Al2PAs in R3m (at 6 GPa) was studied in revPBE+D3(BJ), where its volume equals 19.6 Å^3/atom.
Cs2AuInCl6 in P4/mmm was studied in PET-OMAD-S (machine-learned potential), where its volume equals 28.4 Å^3/atom.
Within PET-OMat-S (machine-learned potential), NiCo2B in Pnma (+1.5% biaxial strain in the (001) plane) is found to have a volume of 9.5 Å^3/atom.
NbWSi4 in C2/m (-3% biaxial strain in the (001) plane) was studied in CHGNet 0.3.0 (machine-learned potential), where its volume equals 14.2 Å^3/atom.
Within DFT-PBEsol, ordered InSbSe1.5Te1.5 in Imm2 (-3% uniaxial strain along [001]) is found to have a volume of 27.2 Å^3/atom.
Within rev-vdW-DF2, PdSeS in P21/c (+0.5% biaxial strain in the (001) plane) is found to have a volume of 20.3 Å^3/atom.
Measurements on unstrained CuI (F-43m) find a volume of 27.74 Å³/atom (diffraction). cuprous iodide in P4/nmm (+1% uniaxial strain along [110]) was studied in PET-OMAD-S+D3(BJ) (machine-learned potential), where its volume equals 23.2 Å^3/atom.
Ti3VO8 in Cm (-0.5% biaxial strain in the (001) plane) was studied in MACE-MPA-0 (machine-learned potential), where its volume equals 11.7 Å^3/atom.
Within DFT-PBEsol, pyrochlore yttrium hafnate in Fd-3m is found to have a volume of 12.7 Å^3/atom.
Pb3ZnO4 in Cm was studied in rev-vdW-DF2, where its volume equals 18.9 Å^3/atom.
Within PBE+U, EuNiF4 in Cmc21 is found to have a volume of 14.1 Å^3/atom.
In experiments on MnPt3 (Pm-3m), the volume is 14.83 Å³/atom (diffraction). Within DFT-PBEsol, L12 MnPt3 in Pm-3m is found to have a volume of 14.5 Å^3/atom.
Measurements on BaTiS3 (P63/mmc) at ambient pressure find a volume of 22.92 Å³/atom (diffraction). hexagonal barium titanium trisulfide in P63/mmc (at 4.5 GPa) was studied in SevenNet-0 (machine-learned potential), where its volume equals 21.6 Å^3/atom.
Within DFT-PBEsol, dipotassium diselenide in P-62m is found to have a volume of 33.6 Å^3/atom.
Within rigid-ion Morse (force field), CoSc2SnO6 in P-6m2 is found to have a volume of 12.4 Å^3/atom.
MgCuO2 in P-6m2 (-1% biaxial strain in the (0001) plane) was studied in PBEsol+U, where its volume equals 10.7 Å^3/atom.
Within DFT-PBEsol, Sc2GaN3 in I4/mmm is found to have a volume of 10.7 Å^3/atom.
Fe3PtNi2 in C2/m (+3% biaxial strain in the (001) plane) was studied in DFT-PBE, where its volume equals 12.6 Å^3/atom.
Within AM05, LiCu3 in I4/mmm is found to have a volume of 11.3 Å^3/atom.
Within DFT-PBE, Pd3AgSn in R3m is found to have a volume of 18.0 Å^3/atom.
Experimentally, LaCoO3 (Pm-3m) at ambient pressure has a volume of 11.15 Å³/atom (diffraction). Within MACE-MPA-0 (machine-learned potential), cubic lanthanum cobalt oxide (at 3 GPa) is found to have a volume of 11.5 Å^3/atom.
Within optB88-vdW, ordered W0.25Mo0.75S2 in Imm2 (-1% biaxial strain in the (010) plane) is found to have a volume of 18.3 Å^3/atom.
GaAlSb2 in P3m1 was studied in PET-MAD-S 1.6 (machine-learned potential), where its volume equals 29.2 Å^3/atom.
In experiments on Ir (Fm-3m), the volume is 14.15 Å³/atom (diffraction). Within DFT-PBE, iridium is found to have a volume of 14.5 Å^3/atom.
Within DFT-PBEsol, InYAl4N6 in Cm is found to have a volume of 12.3 Å^3/atom.
Within MACE-MPA-0 (machine-learned potential), HfTi4Nb2N7 in R3m is found to have a volume of 10.3 Å^3/atom.
Within DFT (LDA), K2Sn2CS in P3m1 is found to have a volume of 23.3 Å^3/atom.
In experiments on LiH (Fm-3m), the volume is 8.16 Å³/atom (diffraction). Within DFT (LDA), rock-salt lithium hydride is found to have a volume of 7.7 Å^3/atom.
Within DFT-PBE, ordered Cd0.5Zn0.5Se in R3m is found to have a volume of 26.6 Å^3/atom.
ordered Ta0.5Nb0.5O2 in Pmmm (at 9 GPa) was studied in MACE-MPA-0 (machine-learned potential), where its volume equals 11.7 Å^3/atom.
Within DFT-PBE, In3PAs2 in P3m1 (+3% biaxial strain in the (0001) plane) is found to have a volume of 29.6 Å^3/atom.
When Fe (Im-3m) is measured, the volume is 11.78 Å³/atom (diffraction). Within DFT-PBEsol, bcc elemental iron in Im-3m is found to have a volume of 10.8 Å^3/atom.